Computed values

Calculations on NaCl-type tin antimonide with r2SCAN meta-GGA yield an atomic volume of 28.9 A^3/atom. In the lab, SnSb (Fm-3m) shows a volume of 28.79 Å³/atom (diffraction).
Calculations on ordered Mg0.5Hg0.25Zn0.25Te (space group Pmm2) (+1.6% biaxial strain in the (100) plane, other dimensions held) with WC yield a theoretical bandgap of 0.75 eV.
Calculations on NaSnS2 (space group R-3m) with OFR2 yield a DOS near E_F (about ±0.2 eV) of 0.525 states/eV per atom and a mean magnitude of the group velocity on the Fermi surface of 3.462 10⁵ m/s.
Calculations on TaCoO3 (space group R-3) (on the lattice of CoVO3) with SCAN+rVV10 yield a theoretical bandgap of 0.26 eV.
Calculations on ScLiK2I6 (space group I4/m) with PET-OMat-S (machine-learned potential) yield an atomic volume of 39.2 A^3/atom.
Calculations on YZrZn2 (space group Fm-3m) with SevenNet-l3i5 (machine-learned potential) yield an atomic volume of 20.6 A^3/atom.
With DFT (PBEsol), we obtain for GaIn2Cd3P3Se3 (space group Cm) an average electron effective mass of 0.05 mₑ.
With DFT (PBEsol), we obtain for SnRh2Ba (space group R-3m) a frequency of the lowest Γ-point optical mode (negative values denote imaginary frequencies) of 56.04 cm^-1.
Calculations on ordered KGa0.5Al0.5O2 (space group P2/m) with r2SCAN+rVV10 (remark: doubtful) yield an orientationally averaged effective hole mass (harmonic average) of 1.402 mₑ.
With HSE06 hybrid DFT, we obtain for AuV (space group Pmma) (remark: without LO-TO splitting) a highest optical phonon frequency at Γ of 250 cm^-1.
Calculations on In2NAs (space group P3m1) with HSE06 hybrid DFT yield a DOS near E_F (about ±0.4 eV) of 0.090 states/eV per atom.
With r2SCAN meta-GGA, we obtain for Al2CO (space group P-4m2) (-1% biaxial strain in the (001) plane) (remark: without LO-TO splitting) a highest optical phonon frequency at Γ of 827 cm^-1.
With BLYP, we obtain for ordered Co2Ga0.5Al0.5Sn (space group Pmmm) a total magnetic moment per atom of 0.32 μB per atom.
With HSE06 hybrid DFT, we obtain for BiLaSr2O6 (space group R-3) (on the lattice of Ca2LaBiO6) an average nearest-neighbour interatomic distance of 2.168 angstrom and an average of the 6 shortest interatomic distances from the Sr site of 2.616 angstrom.
With HSE06 hybrid DFT, we obtain for Al2ZnNiCa (space group I4mm) (on the lattice of SrNiZnAl2) (remark: without LO-TO splitting) a highest optical phonon frequency at Γ of 286 cm^-1.
Calculations on ordered Al0.5In0.5GaS2Se (space group P1) with MACE-MPA-0 (machine-learned potential) (remark: without LO-TO splitting) yield a highest optical phonon frequency at Γ of 400 cm^-1.
Calculations on Be2F3I (space group Cm) with r2SCAN+D3(BJ) yield an atomic volume of 19.0 A^3/atom.
Calculations on TiO3 (space group P6_322) (on the lattice of IrO3) with DFT-LDA (remark: doubtful: the run may have ended in a false, metastable or unconverged electronic or spin state) yield a DOS near E_F (about ±0.2 eV) of 1.543 states/eV per atom and a maximum spin magnetic moment on a single atom of 0.000 μB.
With HSE06 hybrid DFT, we obtain for ZrHfO (space group P3m1) a DOS near E_F (about ±0.2 eV) of 0.206 states/eV per atom, a mean magnitude of the group velocity on the Fermi surface of 7.378 10⁵ m/s, a shear modulus (VRH average) of 113.0 GPa, an aggregate Young's modulus Y (VRH) of 280.9 GPa, an elastic tensor component C11 of 334.9 GPa and an elastic tensor component C12 of 99.38 GPa.
Calculations on AlCuCo2 (space group I4/mmm) with EAM (force field) yield a shear modulus (VRH average) of 34.16 GPa, an aggregate Young's modulus Y (VRH) of 91.31 GPa, an elastic tensor component C11 of 114.3 GPa, an elastic tensor component C12 of 85.97 GPa, an elastic tensor component C13 of 80.81 GPa and an elastic tensor component C33 of 115.0 GPa.
With r2SCAN meta-GGA, we obtain for WRh (space group Pmma) a transverse wave speed c_T in a polycrystalline solid of 3.067 km/s and a Debye temperature derived from elastic moduli of 416.6 K.
Calculations on Pb3BeS3Se (space group R3m) with HSE06 hybrid DFT (remark: doubtful: it includes the strain energy of another functional's geometry) yield a formation energy of -0.38 eV/atom.
Calculations on RuNiCuGa (space group F-43m) with HISS yield a theoretical bandgap of 0.00 eV.
With r2SCAN+SOC, we obtain for Zn2AgLa (space group R-3m) an atomic volume of 21.8 A^3/atom.
With PET-OMat-S (machine-learned potential), we obtain for Ru3Ti3BP2 (space group P-62m) a formation energy of -0.94 eV/atom.
Calculations on IrSiTe (space group P2_1/c) with DFT-LDA (remark: doubtful: it includes the strain energy of another functional's geometry) yield a formation energy of -0.48 eV/atom.
Calculations on CaK2H3F (space group Immm) (+1% biaxial strain in the (001) plane, other dimensions held) with PBEsol+D4 yield an energy difference ΔE with respect to the unstrained lattice of 0.891 meV/atom and a mean biaxial stress (tension positive) of 0.744 GPa.
With r2SCAN meta-GGA, we obtain for AgGa3As2Se2 (space group P-4m2) (+1.2% biaxial strain in the (110) plane) (remark: without LO-TO splitting) a highest optical phonon frequency at Γ of 276 cm^-1.
With r2SCAN meta-GGA, we obtain for Cd2Sn2As2BiSb (space group C2) an atomic volume of 32.2 A^3/atom.
With DFT (PBEsol), we obtain for Al5In2As4Sb3 (space group R3m) a bulk modulus B_0 of 57 GPa.
With DFT (PBEsol), we obtain for InGa5AlSb7 (space group R3m) an atomic volume of 29.5 A^3/atom.
With DFT (PBEsol), we obtain for Bi2S3 (space group R-3c) a shear modulus (VRH average) of 11.05 GPa, an aggregate Young's modulus Y (VRH) of 31.06 GPa, an elastic tensor component C11 of 67.54 GPa, an elastic tensor component C12 of 52.23 GPa and an elastic tensor component C13 of 47.36 GPa. In experiments on Bi2S3 (Pnma), the Young's modulus is 41.5 GPa.